Computed values

According to HSE06 hybrid DFT, orthorhombic VMoGe4 (space group Cmmm, no. 65) (remark: doubtful: it includes the strain energy of another functional's geometry) has a ΔH_f of -0.15 eV/atom.
In the lab, unstrained ZnSe (zincblende, F-43m) shows a static permittivity of 9.2. According to DFT (PBEsol), wurtzite zinc selenide (space group P63mc, no. 186) (-4.5% biaxial (10-10) strain at constant perpendicular cell length) has a static dielectric constant κ of 9.1.
At the LAK level, tetragonal Ti2Pt2PbSi (space group P-4m2, no. 115) shows an average volume per atom of 19.3 Å^3/atom.
According to DFT (PBEsol), hexagonal Sc3Pd2Mg3Si (space group P-62m, no. 189) (remark: without LO-TO splitting) has a highest optical phonon frequency at Γ of 341 cm^-1.
According to r²SCAN+D3(BJ)-ATM, Sn3GeO8 (space group P-4m2) (+2% biaxial strain in the (110) plane, other dimensions held) has a softest optical mode frequency at q = 0 (negative if unstable) of 47.83 cm^-1, an average electronic part of the relative permittivity of 3.933 and a directionally averaged long-wavelength refractive index of 1.983.
According to r²SCAN+D3(BJ)-ATM, tetragonal ScPd4ZnGa2 (space group P4/mmm, no. 123) has a ΔH_f of -0.74 eV/atom.
Experiment gives CdGa2Te4 (I-4) a refractive index of 3 (spectroscopic ellipsometry). At the HLE16 level, tetragonal CdGa2Te4 (cadmium gallium telluride) (space group P-42m, no. 111) (remark: doubtful) shows an average electronic part of the relative permittivity of 7.234 and a directionally averaged long-wavelength refractive index of 2.690.
According to rVV10, trigonal ScGe2BiSe5 (space group P3m1, no. 156) (remark: without LO-TO splitting) has a highest optical phonon frequency at Γ of 255 cm^-1.
At the r2SCAN meta-GGA level, orthorhombic Cs2PtCl2Br2 (space group Pmm2, no. 25) shows an average volume per atom of 39.8 Å^3/atom.
According to r2SCAN meta-GGA, Ba4Zn2SbAsBi2 (space group Cm) (remark: doubtful: the gap is so narrow that the bands may be inverted) has a hole effective mass (harmonic mean over directions) of 0.168 m₀.
According to DFT-LDA, cubic LaYInZn (space group F-43m, no. 216) has a ΔH_f of -0.42 eV/atom.
At the DFT (PBEsol) level, tetragonal ScTiP2 (space group P4/mmm, no. 123) shows an incompressibility of 123 GPa.
At the HISS level, tetragonal ordered Mg0.2Hg0.8Te (space group I-4m2, no. 119) shows an average volume per atom of 34.4 Å^3/atom.
At the r2SCAN meta-GGA level, rhombohedral ordered AgAl0.5In0.5 (space group R3m, no. 160) shows a mass per unit volume of 7.482 g/cm3, a ⟨d_NN⟩ of 2.715 angstrom, a lattice parameter a of 4.467 angstrom, a lattice constant c of 13.78 angstrom and an average distance from the Al site to its 10 nearest neighbors of 2.858 angstrom.
According to HSE06 hybrid DFT, trigonal PbHgS2 (space group P3m1, no. 156) has an average volume per atom of 30.5 Å^3/atom.
At the DFT-LDA level, monoclinic RbKTl2Br3Cl (space group Pm, no. 6) shows a mixing enthalpy with respect to P2/m RbKTl2Cl4 and P2/m RbKTl2Br4 of 4.167 meV/atom.